DFT results

Task: estimate the GFN1-xTB (tight binding) result for Ga$_3$AlO$_6$ (R3) (-1% isotropic strain within the (0001) plane).
Answer: strain energy E$_s$ 1.970 meV per atom and avg. in-plane stress (+ = tension) -3.108 GPa

Task: estimate the PBEsol result for Ga$_3$AlP$_3$Sb (P3m1) (+3% isotropic strain within the (10$\bar{1}$0) plane).
Answer: strain energy E$_s$ 17.13 meV per atom and avg. in-plane stress (+ = tension) 4.179 GPa

Q: What does PBEsol give for KS (P6$_3$/mmc)?
A: The CBM effective mass is 0.61 m_0.

Task: estimate the PET-MAD-S 1.6 (machine-learned potential) result for Sn2CGe (Cm).
Answer: G$_{VRH}$ 39.97 GPa and polycrystalline Young's modulus (Hill) 101.6 GPa

Q: What does MACE-MPA-0 (machine-learned potential) give for cubic BaZrO$_3$ (+1.2% strain applied along the [001] axis)?
A: The V/N is 16 Å^3/atom.
Experiment gives unstrained BaZrO3 (Pm-3m) a volume of 14.73 Å³/atom (diffraction).

Q: What does PBEsol give for MgCd$_2$ZnSe$_4$ (Cm)?
A: The hole effective mass (harmonic mean over directions) is 0.247 m_0.

Q: What does LDA give for a freestanding sheet of SnSSe?
A: The hole effective mass (harmonic mean over directions) is 0.349 m_0.

Task: estimate the LDA result for Ca$_3$BN$_3$ (P4/mmm) (under uniaxial strain of +2.25% in the [100] direction, other dimensions fixed).
Answer: calculated minimum direct energy gap 0.461 eV